Simulation summary

Within PBEsol, rocksalt strontium sulfide (P = 1 GPa) is found to have a ν (Hill average) of 0.242, a polycrystalline longitudinal sound velocity of 5.273 km/s, a S-wave velocity of the polycrystalline material of 3.076 km/s and a Debye temperature from elastic constants of 342.0 K.

cubic BaF2 in Fm-3m was studied in PBEsol, where its ν (Hill average) equals 0.317, its polycrystalline longitudinal sound velocity equals 4.391 km/s, its S-wave velocity of the polycrystalline material equals 2.271 km/s and its Debye temperature from elastic constants equals 281.1 K. In experiments on it, the Poisson's ratio is 0.31 (cubic, 293 K, polycrystal average from single-crystal data), the longitudinal speed of sound is 4.342 km/s (fluorite, 298 K, Hill average, pulse superposition), the transverse speed of sound is 2.284 km/s (fluorite, 298 K, Hill average, pulse superposition) and the Debye temperature is 282 K (cubic).

Within r2SCAN, double perovskite cesium silver indium bromide in Fm-3m, #225 is found to have a ν (Hill average) of 0.316, a polycrystalline longitudinal sound velocity of 2.959 km/s, a S-wave velocity of the polycrystalline material of 1.534 km/s and a Debye temperature from elastic constants of 158.0 K.

AlSb in F-43m (at 6 GPa) was studied in LDA, where its ν (Hill average) equals 0.336, its polycrystalline longitudinal sound velocity equals 5.062 km/s, its S-wave velocity of the polycrystalline material equals 2.516 km/s and its Debye temperature from elastic constants equals 283.5 K. In experiments on AlSb (F-43m) at ambient pressure, the Poisson's ratio is 0.268 (isotropic average of measured elastic constants), the longitudinal speed of sound is 4.85 km/s (298 K), the transverse speed of sound is 2.84 km/s and the Debye temperature is 292 K.

Within PBEsol, hexagonal lithium phosphide in P6_3/mmc, #194 (+0.5% isotropic strain within the (11-20) plane) is found to have a ν (Hill average) of 0.161, a polycrystalline longitudinal sound velocity of 7.604 km/s, a S-wave velocity of the polycrystalline material of 4.833 km/s and a Debye temperature from elastic constants of 649.2 K.

MgAgAs-type hafnium nickel tin was studied in PBEsol, where its ν (Hill average) equals 0.251, its polycrystalline longitudinal sound velocity equals 4.854 km/s, its S-wave velocity of the polycrystalline material equals 2.799 km/s and its Debye temperature from elastic constants equals 351.1 K. Experimentally, it has a Poisson's ratio of 0.223 (half-Heusler, polycrystal, hot-pressed).

Within PBEsol, zinc-blende SnC in F-43m is found to have a ν (Hill average) of 0.232, a polycrystalline longitudinal sound velocity of 6.085 km/s, a S-wave velocity of the polycrystalline material of 3.596 km/s and a Debye temperature from elastic constants of 471.2 K.

B1 strontium telluride (+1.2% isotropic strain within the (110) plane) was studied in PBEsol, where its ν (Hill average) equals 0.238, its polycrystalline longitudinal sound velocity equals 3.554 km/s, its S-wave velocity of the polycrystalline material equals 2.084 km/s and its Debye temperature from elastic constants equals 207.2 K.

Within rev-vdW-DF2, TiOs in Pm-3m, #221 (constrained to the HfOs lattice) is found to have a ν (Hill average) of 0.212, a polycrystalline longitudinal sound velocity of 4.521 km/s, a S-wave velocity of the polycrystalline material of 2.734 km/s and a Debye temperature from elastic constants of 349.7 K.

Within PBEsol, C in Fd-3m is found to have a ν (Hill average) of 0.080, an empirically predicted hardness H_V of 79.43 GPa, a polycrystalline longitudinal sound velocity of 18.02 km/s, a S-wave velocity of the polycrystalline material of 12.18 km/s and a Debye temperature from elastic constants of 2225 K. In the lab, C (Fd-3m) shows a Poisson's ratio of 0.068 (diamond, isotropic-solid value), a Vickers hardness of 10000 kgf/mm², or 98.067 GPa (diamond, natural), a longitudinal speed of sound of 18000 m/s (diamond, average value), a transverse speed of sound of 12.35 km/s (295 K, Voigt-Reuss-Hill average of measured elastic constants) and a Debye temperature of 2230 K (diamond).

Ca3GeN in Pm-3m, #221 was studied in PW91, where its ν (Hill average) equals 0.220, its polycrystalline longitudinal sound velocity equals 5.983 km/s, its S-wave velocity of the polycrystalline material equals 3.586 km/s and its Debye temperature from elastic constants equals 419.3 K.

Within PBEsol, AlBNP in P3m1 (-0.5% uniaxial strain along [11-20]) is found to have a ν (Hill average) of 0.227, a polycrystalline longitudinal sound velocity of 10.41 km/s, a S-wave velocity of the polycrystalline material of 6.188 km/s and a Debye temperature from elastic constants of 906.7 K.

zirconium nickel tin half-Heusler was studied in PET-OMAD-S (machine-learned potential), where its ν (Hill average) equals 0.266, its polycrystalline longitudinal sound velocity equals 5.228 km/s, its S-wave velocity of the polycrystalline material equals 2.953 km/s and its Debye temperature from elastic constants equals 369.0 K. Measurements on it find a Poisson's ratio of 0.249 (half-Heusler, polycrystal, RUS) and a Debye temperature of 398 K (from elastic constants, speeds of sound).

Within PET-OMAD-S (machine-learned potential), B3 beryllium selenide is found to have a ν (Hill average) of 0.224, a polycrystalline longitudinal sound velocity of 5.769 km/s, a S-wave velocity of the polycrystalline material of 3.441 km/s and a Debye temperature from elastic constants of 442.0 K.

cubic rubidium telluride was studied in PBE, where its ν (Hill average) equals 0.292, its polycrystalline longitudinal sound velocity equals 2.452 km/s, its S-wave velocity of the polycrystalline material equals 1.329 km/s and its Debye temperature from elastic constants equals 117.5 K.

Within PBEsol, zincblende zinc telluride (P = 3 GPa) is found to have a ν (Hill average) of 0.335, a polycrystalline longitudinal sound velocity of 4.022 km/s, a S-wave velocity of the polycrystalline material of 2.006 km/s and a Debye temperature from elastic constants of 224.6 K. As measured, ZnTe (F-43m) at ambient pressure has a Poisson's ratio of 0.3 (isotropic average of measured elastic constants), a longitudinal speed of sound of 3.8 km/s (298 K) and a Debye temperature of 225.3 K (from elastic constants, ultrasonic elastic constants at low temperature).